DFT results

HSE06@PBE gives Na$_3$BaLuSe$_4$ [P$\bar{4}$3m] a calculated lowest direct band-gap energy E$_{dir}$ of 3.433 eV.
GW (G₀W₀@PBE) predicts that CsSnClI$_2$ [P4/mmm] has a calculated band gap of 1.03 eV.
revPBE gives Ga$_3$PAs$_2$ [P6$_3$mc] a calculated lowest direct band-gap energy E$_{dir}$ of 0.427 eV.
r2SCAN meta-GGA gives Ge$_2$CO$_6$ [C2] (remark: without LO-TO splitting) a highest-frequency Γ mode without LO–TO splitting of 1071 cm^-1.
DFT (PBE) predicts that In$_3$GaP$_3$As [R3m] ((0001) in-plane biaxial strain of +1%) has a cell volume per atom of 26.4 Å^3/atom.
WC gives Cd2HgTe3 [I-4m2] (remark: without LO-TO splitting) a highest-frequency Γ mode without LO–TO splitting of 161 cm^-1.
rigid-ion Morse (force field) predicts that BaCaTi$_2$O$_6$ [P4/mmm] (+0.8% strain applied along the [110] axis) has a strain energy per atom of 0.611 meV atom⁻¹ and a uniaxial normal stress (compression negative) of 2.012 GPa.
HSE06@PBE gives In$_4$Se$_3$S [P3m1] a calculated lowest direct band-gap energy E$_{dir}$ of 1.077 eV.
PBE+D3(BJ) predicts that LiOH [P2$_1$/m] has a static dielectric constant of 17.9.
PET-OMat-S (machine-learned potential) predicts that FeCo$_2$NiB$_2$ [Cm] ((010) in-plane biaxial strain of -1%) has a strain energy per atom of 2.230 meV atom⁻¹ and a mean in-plane stress σ$_∥$ (positive = tensile) of -4.167 GPa.
r2SCAN meta-GGA predicts that MgCdZn$_2$O$_4$ [Pmm2] ((100) in-plane biaxial strain of -3%) has an average electron effective mass of 0.22 m₀.
SevenNet-l3i5 (machine-learned potential) gives ZrNbF$_6$ [Fm$\bar{3}$m] a cell volume per atom of 19.1 Å^3/atom.
PET-MAD-S 1.6 (machine-learned potential) predicts that VW$_2$Ge$_3$Si$_3$ [Cm] has a lowest q = 0 optical phonon frequency ν$_{opt}$ (minus sign if imaginary) of 130.4 cm^-1.
WC predicts that wurtzite InSb (+3% (11$\bar{2}$0) biaxial strain, out-of-plane dimension fixed) has a calculated band gap of 0.00 eV. In the lab, unstrained InSb (cubic, F-43m) shows a band gap of 0.18 eV (300 K).
HSEsol gives Zn$_2$GaSc$_3$O$_8$ [R$\bar{3}$m] (same cell size and shape as Zn$_2$GaAl$_3$O$_8$) a calculated lowest direct band-gap energy E$_{dir}$ of 5.464 eV.
DFT (PBEsol) gives alpha-Ge$_3$N$_4$ (pressurized to 4 GPa) (remark: without LO-TO splitting) a highest-frequency Γ mode without LO–TO splitting of 898 cm^-1. As measured, Ge3N4 (Fd-3m) at ambient pressure has a highest zone-centre phonon of 854 cm⁻¹ (polycrystal, Raman).
DFT (PBEsol) gives zinc-blende CuCl [F$\bar{4}$3m] ((110) in-plane biaxial strain of -1.5%) a cell volume per atom of 18.8 Å^3/atom. In experiments on unstrained CuCl (F-43m), the volume is 19.90 Å³/atom (diffraction).
DFT (PBE) gives AgPd6AuSn4 [C2/m] (remark: doubtful: it includes the strain energy of another functional's geometry) a formation energy from the elements of -0.35 eV atom⁻¹.
r2SCAN meta-GGA predicts that CrTe [Fm-3m] has a bulk modulus K of 65 GPa. Measurements on CrTe (P63/mmc) find a bulk modulus of 45.2 GPa.
r2SCAN+rVV10 predicts that NbWCo$_6$ [P$\bar{6}$m2] (remark: doubtful: it includes the strain energy of another functional's geometry) has a formation energy from the elements of 0.03 eV atom⁻¹.
DFT (PBE) gives Zr$_3$Si$_5$C$_8$ [P3m1] (remark: doubtful) an average high-frequency dielectric constant of 13.10 and an isotropically averaged refractive index n(λ → ∞) of 3.620.
WC gives Pt$_3$Hg [Pm$\bar{3}$m] ((111) in-plane biaxial strain of +1.6%) a density of states within about 0.2 eV of the Fermi energy of 0.990 states/eV per atom and a mean magnitude of the group velocity on the Fermi surface of 3.841 10⁵ m/s.
DFT (PBEsol) predicts that YSc$_3$InN$_5$ [Cm] has a formation energy from the elements of -1.56 eV atom⁻¹.
AM05 predicts that YB$_6$ [Pm$\bar{3}$m] has a cell volume per atom of 9.7 Å^3/atom.